Simulation summary

SevenNet-l3i5 (machine-learned potential) predicts that CoIn3 in P42/mnm has an atomic volume of 21.3 Å³/atom. In the lab, it shows a volume of 20.68 Å³/atom (diffraction).

GGA-PBEsol gives ordered Cd0.25Zn0.75S0.625Se0.375 in P3m1 an E_f of -0.69 eV/atom.

DFT-LDA predicts that orthorhombic perovskite barium titanium oxide (+1% (001) biaxial strain) has an atomic volume of 12.6 Å³/atom. When unstrained BaTiO3 (Amm2) is measured, the volume is 12.85 Å³/atom (diffraction).

GGA-PBEsol predicts that Au4InBi in R3 has a density of 15.27 g/cm3, an avg. NN distance r_NN of 2.859 angstrom, an a-axis length of 5.550 angstrom, a cell length c of 13.60 angstrom and a mean distance between the bismuth site and the 16 closest atoms of 3.296 angstrom.

GGA-PBEsol gives ordered Sr0.5Ca0.5TiO3 in I-42m (shear strain of +4.5% between the [100] and [001] directions) (remark: doubtful) a hole effective mass (harmonic mean over directions) of 2.220 m₀.

r2SCAN meta-GGA gives Hf2TiVO8 in Cm (-0.75% uniaxial strain parallel to [001]) a magnetic moment per atom of 0.08 Bohr magnetons per atom.

rVV10 predicts that rhombohedral boron nitride has a VRH shear modulus G of 94.13 GPa, a Hill Young's modulus E_H of 230.2 GPa, an elastic modulus C11 of 872.4 GPa, an elastic modulus C12 of 188.7 GPa and an elastic modulus C13 of -0.94 GPa. As measured, BN (cubic, F-43m) has a shear modulus of 409 GPa (isotropic average). As measured, BN (hexagonal, P63/mmc) has a Young's modulus of 84 GPa (ceramic, hot-pressed, parallel direction).

GGA-PBEsol predicts that Cs2AgAsBr6 in P4/mmm has a density of 4.864 g/cm3, an avg. NN distance r_NN of 2.864 angstrom, an a-axis length of 5.331 angstrom, a cell length c of 11.15 angstrom and a mean distance between the silver site and the 6 closest atoms of 2.760 angstrom.